Computed values

Q: What does DFT-PBE give for FePd₆Au (P4/mmm) (+0.5% biaxial strain in the (110) plane)?
A: The volume per atom is 15 Å³ per atom.

Task: estimate the DFT-r2SCAN result for Sn2Ge3SSe4 (Cm).
Answer: volume per atom 25 Å³ per atom

Task: estimate the DFT-PBEsol result for lithium hydride (LiH) (Fm3̄m).
Answer: volume per atom 8 Å³ per atom
As measured, it has a volume of 8.16 Å³/atom (diffraction).

Q: What does PBE+D3(BJ) give for LiGaSe2 (P-6m2)?
A: The volume per atom is 24 Å³ per atom.
Experimentally, LiGaSe2 (Pna21) has a volume of 22.98 Å³/atom (diffraction).

Task: estimate the MACE-MPA-0 (machine-learned potential) result for WTiO₄ (Cmmm) (remark: doubtful: it relaxed to a cell whose proportions differ from the given one's by over 8%).
Answer: volume per atom 12 Å³ per atom

Task: estimate the rigid-ion Morse (force field) result for SrAl₂ZrO₆ (Imm2) (+0.8% biaxial strain in the (001) plane).
Answer: volume per atom 11 Å³ per atom

Q: What does DFT-PBE give for TiCuAl (P3m1)?
A: The volume per atom is 15 Å³ per atom.

Q: What does DFT-PBEsol give for ordered Cd₀.₂₅Zn₀.₇₅S (P3m1) (+2.4% uniaxial strain along [1-100])?
A: The volume per atom is 21 Å³ per atom.